First-principles data

PBE run on O4TiV, 2D sheet finished: DOS near EF (about ±0.2 eV) = 0.570 states/eV per atom, near-EF spin polarization = 99.92 %, maximum site-projected spin moment = 0.924 Bohr magnetons
LDA run on Sc2ZnPb [P4/mmm], +3% uniaxial strain along [100] finished: DOS near EF (about ±0.2 eV) = 0.688 states/eV per atom, ⟨vF⟩ = 2.975 10⁵ m/s
PBE run on Co3Fe2Ni3 [No. 115] finished: net magnetic moment μ = 1.51 Bohr magnetons per atom
PBEsol run on corundum-type indium oxide, -1% biaxial strain in the (0001) plane finished: (0001) out-of-plane strain = 1.109 %
LDA run on rocksalt sodium iodide, +2.4% biaxial strain in the (110) plane, other dimensions held finished: calculated bandgap = 3.69 eV [experiment: unstrained NaI (Fm-3m): band gap = 5.9 eV]
PBE+D3(BJ) run on Mo3ReS8 [No. 187], +3% biaxial strain in the (0001) plane, other dimensions held finished: average distance from each atom to its closest neighbor = 2.414 angstrom, min. Re–1NN distance = 2.390 angstrom, longest Re–X distance (X = first-shell neighbor) = 2.390 angstrom
PBEsol run on β-lithium phosphate finished: effective mass of electrons = 0.61 m_e
PBEsol run on ZrAs2 [Pnma], on the lattice of ZrP2 finished: DOS near EF (about ±0.4 eV) = 0.201 states/eV per atom
PBE run on Au3RbSe2 [No. 164], +1.5% uniaxial strain along [0001] finished: mean atomic volume = 32.3 A^3/atom [experiment: unstrained Au3RbSe2 (P-3m1): volume = 28.17 Å³/atom (diffraction)]
CHGNet 0.3.0 (machine-learned potential) run on half-Heusler BiLuPt finished: lowest ω_opt(Γ) (< 0 if imaginary) = 74.81 1/cm
PET-OMAD-S (machine-learned potential) run on HfTiSiGe [Pmmm] (remark: without LO-TO splitting) finished: highest phonon wavenumber at q = 0 (without LO–TO splitting) = 317 1/cm
PBE run on CdZnSeS [Pmm2], -3% biaxial strain in the (001) plane, other dimensions held finished: average distance from each atom to its closest neighbor = 2.411 angstrom, min. Zn–1NN distance = 2.345 angstrom, longest Zn–X distance (X = first-shell neighbor) = 2.435 angstrom
AM05 run on Au3Sn [No. 187], at 7.5 GPa finished: mean atomic volume = 18.1 A^3/atom
PBE run on CsO [Immm] finished: lowest ω_opt(Γ) (< 0 if imaginary) = 62.75 1/cm
WC run on Pb2SeTe [Pmc21] finished: calculated Eg (direct) = 0.372 eV [experiment: PbSe0.5Te0.5 (alloy, Fm-3m): band gap = 0.3 eV (300 K, optical gap)]
r2SCAN run on Sc2AlN3 [P-3m1], -1% uniaxial strain along [11-20] finished: mean atomic volume = 10.3 A^3/atom
PBE+D3(BJ) run on Ge4S7Se [P3m1], +3% biaxial strain in the (0001) plane, other dimensions held finished: average distance from each atom to its closest neighbor = 2.466 angstrom, min. S–1NN distance = 2.457 angstrom, longest S–X distance (X = first-shell neighbor) = 2.462 angstrom
MACE-MPA-0 (machine-learned potential) run on half-Heusler PtSbSc [No. 216] finished: mean atomic volume = 21.6 A^3/atom
PBEsol run on Y2ScAlN4 [P2/m] finished: mean distance d_avg of the 6 nearest atoms from the Al site = 2.213 angstrom
PET-MAD-S 1.6+D3(BJ) (machine-learned potential) run on Ga6P4SbAs [Pm] finished: Voigt–Reuss–Hill shear modulus = 44.48 GPa, E_VRH = 110.7 GPa
PET-OMat-S (machine-learned potential) run on Co2O8WZr [No. 38] (remark: not the ground state) finished: lowest ω_opt(Γ) (< 0 if imaginary) = 75.52 1/cm
PBE run on In2B4N5As [Cm] (remark: doubtful) finished: DOS near EF (about ±0.4 eV) = 0.113 states/eV per atom
PBE run on PbScY [No. 139], -0.75% biaxial strain in the (001) plane finished: (001) out-of-plane strain = 0.338 %
r2SCAN run on Al2As3Ga [No. 156] finished: mean atomic volume = 22.8 A^3/atom